DFT-HSE06 run on Ir₂PtCuAl₂ in C2, #5 finished: computed band gap = 0.00 eV
OFR2 run on Ti₃Ru₄Cu in R3̄m, #166 finished: computed band gap = 0.00 eV
HSE06+D3 run on VPO5 in P4/nmm finished: computed band gap = 3.07 eV
GW (G0W0 from r²SCAN) run on PdHgF6 in R-3 finished: computed band gap = 4.01 eV
DFT-HSE06 run on Mg₆GeO₈ in Fm3̄m, #225 finished: computed band gap = 6.21 eV
HSEsol+SOC run on Mg₃HgS₂Se₂ in Pmm2, #25 finished: computed band gap = 2.29 eV
DFT-PBEsol run on PbSnSeTe in P2/m, #10 finished: computed band gap = 0.00 eV
rVV10 run on InGaSSe in C2/m finished: computed band gap = 0.78 eV
r²SCAN-L run on Ti4Al in I4/m finished: computed band gap = 0.00 eV
DFT-HSE06 run on Pb₂LaNbO₆ in I4/m, #87, in the Ba₂LaNbO₆ lattice finished: computed band gap = 2.63 eV
DFT-HSE06 run on Pb₂Hg₃Te₅ in I4̄m2, #119 finished: computed band gap = 0.78 eV
MS0 run on In₂PSb in R3m, #160 finished: computed band gap = 0.00 eV
DFT-HSE06 run on scheelite-type ScVO₄, biaxially strained by -0.75% in the (001) plane finished: computed band gap = 4.14 eV; vs lab value: unstrained ScVO4 (I41/amd): optical gap = 3.49 eV (77 K, lowest band of the luminescence excitation spectrum)
DFT-HSE06 run on Ruddlesden-Popper Sr₃Fe₂O₆ (remark: not the ground state; doubtful) finished: computed band gap = 1.26 eV
DFT-HSE06 run on SrHfO₃ in R3̄, #148 finished: computed band gap = 6.22 eV; vs lab value: SrHfO3 (cubic perovskite, Pm-3m): band gap = 6.1 eV
GLLB-SC run on HfZrO₄ in P4̄m2, #115, +3% [001]/[110] shear strain finished: computed band gap = 7.44 eV
DFT-PBEsol run on HgSbAs in R3m, #160 finished: computed band gap = 0.00 eV
HSEsol run on LuCuSi in P6₃mc, #186 finished: computed band gap = 0.00 eV
DFT (LDA) run on cubic Cs₂NaAlF₆ in Fm3̄m, #225, biaxially strained by +2% in the (001) plane finished: computed band gap = 7.09 eV
DFT (LDA) run on RhNiAl2 in Cmmm finished: computed band gap = 0.00 eV
DFT-HSE06 run on zinc-blende ZnSe in F-43m, +0.5% uniaxial strain along [110] finished: computed band gap = 2.41 eV; vs lab value: unstrained ZnSe (F-43m): band gap = 2.58 eV (298 K, direct)
DFT-HSE06 run on Al₈As₇Sb in P4̄m2, #115 finished: computed band gap = 1.74 eV
DFT-HSE06 run on RbKCaH₄ in I4mm, #107 finished: computed band gap = 4.49 eV
GW (G0W0 from PBE) run on KSnP in R3m, #160 finished: computed band gap = 1.45 eV